CuGaI4 (I-4): calculated and measured properties

### Volume
| source | value | notes |
|---|---|---|
| r²SCAN+D4 | 36.08 Å³/atom | calculated |
| r²SCAN+SOC | 37.9 Å³/atom | calculated |
| DFT-PBE | 41.45 Å³/atom | calculated |
| PET-OMAD-S (machine-learned potential) | 35.21 Å³/atom | calculated |
| r²SCAN+rVV10 | 35.22 Å³/atom | calculated |
| r²SCAN-L | 37.19 Å³/atom | calculated |
| DFT-HSE06 | 40.36 Å³/atom | calculated |
| HSE06+D3 | 33.78 Å³/atom | calculated |
| DFT (LDA) | 32.69 Å³/atom | calculated |
| DFT-PBEsol | 35.45 Å³/atom | calculated |
| PET-OMat-S+D3(BJ) (machine-learned potential) | 34.56 Å³/atom | calculated |
| DFT-r2SCAN | 37.85 Å³/atom | calculated |
| HSEsol | 36.24 Å³/atom | calculated |
| measured | 35.91 Å³/atom | diffraction |

### Lattice constant a
| source | value | notes |
|---|---|---|
| DFT-PBE | 6.623 Å | calculated |
| DFT-PBEsol | 6.125 Å | calculated |
| DFT-HSE06 | 6.539 Å | calculated |
| measured | 6.123 Å | diffraction |

### Lattice constant c
| source | value | notes |
|---|---|---|
| DFT-HSE06 | 11.33 Å | calculated |
| DFT-PBEsol | 11.33 Å | calculated |
| DFT-PBE | 11.41 Å | calculated |
| measured | 11.497 Å | diffraction |